Simulation summary

Cd4Zn3S2Se5 (R3m) by DFT-r2SCAN -> volume 20.4 Å³ per atom
CaCu2O3 (Cmmm) by MACE-MPA-0 (machine-learned potential) -> volume 12.2 Å³ per atom
orthorhombic-II hafnium oxide by SevenNet-0 (machine-learned potential) -> volume 10.1 Å³ per atom; vs experiment: HfO2 (P21/c): volume = 11.53 Å³/atom (diffraction)
Cu3Sn2Sb (P4/mmm) by DFT-PBEsol -> volume 18.2 Å³ per atom